CaZn2O3 (space group Immm), at 20 GPa / B3LYP / calculated lowest direct bandgap 4.554 eV
ZrHfSi (zirconium hafnium silicide) (space group I4/mmm) / PET-OMat-S (machine-learned potential) (remark: without LO-TO splitting) / highest optical phonon frequency at Γ 315 1/cm
Cu4PdSn (space group C2) / MACE-MPA-0 (machine-learned potential) / heat of formation -0.09 eV atom⁻¹
Rh3Co (space group P63/mmc) / DFT-r2SCAN / total magnetic moment per atom 0.95 μB/atom
intermetallic BaCaCd₂Bi₄ (space group Imma) / PET-OMAD-S (machine-learned potential) / atomic volume 30.2 Å³/atom
Na₅CuN₂ (sodium copper nitride) (space group I4/mmm), at 4 GPa / MACE-MPA-0 (machine-learned potential) / atomic volume 21.2 Å³/atom
Bi2 Ge3 Te6 (space group R3̄m) / r2SCAN+rVV10 / atomic volume 30.2 Å³/atom [experiment: Bi2 Ge3 Te6 (R3m): volume 28.37 Å³/atom (diffraction)]
intermetallic Ta₅Al (space group C2/m) / BEEF-vdW / atomic volume 18.0 Å³/atom